{"formula": "Mg₃Mn₃Se₂Te₄", "sg": "P3m1, trigonal", "xc": "HSE12s", "net spin moment [Bohr magnetons per atom]": 1.2}
{"formula": "IrCo3", "sg": "Imm2", "case": "-1.6% biaxial strain in the (001) plane", "xc": "r2SCAN", "net spin moment [Bohr magnetons per atom]": 1.4}
{"formula": "Mn₂Ga₅", "sg": "P4/mbm, tetragonal", "case": "-1.5% (001) biaxial strain", "experiment": "unstrained Mn2Ga5 (P4/mbm): saturation moment per atom = 0.3871 μB (magnetisation measurement)", "xc": "r2SCAN", "net spin moment [Bohr magnetons per atom]": 0.7}
{"formula": "K₂MnCl₄Br₂", "sg": "I4/mmm, tetragonal", "case": "+2.4% [001] uniaxial strain", "xc": "DD-r2SCANH", "net spin moment [Bohr magnetons per atom]": 0.3}
{"formula": "Cu₅Co₂Ni₅", "sg": "C2/m, monoclinic", "xc": "HSE06", "net spin moment [Bohr magnetons per atom]": 0.6}
{"formula": "Cr₈Co", "sg": "I4/mmm, tetragonal", "case": "+1.5% (001) biaxial strain", "xc": "PBEsol", "net spin moment [Bohr magnetons per atom]": 0.3}
{"formula": "VHf₃S₄Te₄", "sg": "P3m1, trigonal", "case": "under +2.4% shear between [112̄0] and [0001]", "xc": "HSE06", "net spin moment [Bohr magnetons per atom]": 0.1}
{"formula": "MnAu₄Mg₃", "sg": "I4/mmm, tetragonal", "xc": "LDA (VWN)", "net spin moment [Bohr magnetons per atom]": 0.5}